DFT results

r2SCAN gives Al7N2P5 [No. 119] a strong-absorption onset (α = 10 μm⁻¹) of 3.123 eV, a reflectance R at λ = 589 nm of 25.13 %, an optical constant n at 589 nm of 3.008, an optical constant n at 193 nm of 2.102 and an imaginary part of the refractive index at 193 nm of 2.809.

rVV10 gives C8H32N4O16P4 [I-4] (at 1 GPa) (remark: without LO-TO splitting) a top zone-centre optical mode of 3264 cm⁻¹.

r2SCAN gives Ba2CuWO6 [No. 139] a volume per atom of 13.5 A^3/atom. Measurements on Ba2CuWO6 (I4/m) find a volume of 13.37 Å³/atom (diffraction).

PBEsol gives Cu2FeSiS4 [Pmn21] (spins parallel) a volume per atom of 17.3 A^3/atom.

HSE06+D3 predicts that C2H9N4O4Sb [Cc] has a calculated band gap Eg of 4.83 eV.

MACE-MPA-0 (machine-learned potential) gives HgIn2PbI3Cl [P1] (Cm order with 42% unlike pairs) a volume per atom of 38.7 A^3/atom.

r2SCAN predicts that ZrPd2NiSi4 [No. 6] (+2.25% equibiaxial strain in (100)) has a cell parameter a of 5.500 Å, a cell parameter along the b axis of 3.790 Å, a c of 5.934 Å, a mass density of 6.522 g/cm³, a nearest-neighbor distance averaged over all atoms of 2.417 Å and a shortest center-to-vertex distance in the Zr coordination polyhedron of 2.694 Å.

HSE06 predicts that HfTi2PdNi3P4 [No. 6] has a formation energy per atom of -1.06 eV per atom.

r2SCAN predicts that MnCd2 [P4/mmm] (on the lattice of MnAl2) (remark: doubtful) has an elastic stiffness coefficient c33 of 410.3 GPa, an elastic stiffness coefficient c44 of 97.06 GPa, a polycrystalline Poisson's ratio ν (Hill average) of 0.363, an aggregate compressional wave velocity VP of 5.666 km/s, a transverse wave speed cT in a polycrystalline solid of 2.627 km/s and a Debye characteristic temperature from elastic data of 347.6 K.

SevenNet-l3i5 (machine-learned potential) gives ε-Ti2N (-1.2% equibiaxial strain in (110)) a volume per atom of 12.3 A^3/atom. When unstrained Ti2N (P42/mnm) is measured, the volume is 12.37 Å³/atom (diffraction).

HSE12s gives La3RuSn [No. 221] (at a pressure of 4 GPa) a mean density of states in a window of roughly ±0.2 eV centred on EF of 0.411 states/eV per atom.

HSE06 gives Cs2RbBiF6 [No. 225] a mass density of 4.620 g/cm³, a nearest-neighbor distance averaged over all atoms of 2.549 Å, a cell parameter a of 9.897 Å and a mean distance d_avg of the 6 nearest atoms from the Bi site of 2.255 Å. In experiments on Cs2RbBiF6 (Fm-3m), a = 9.72 Å (diffraction).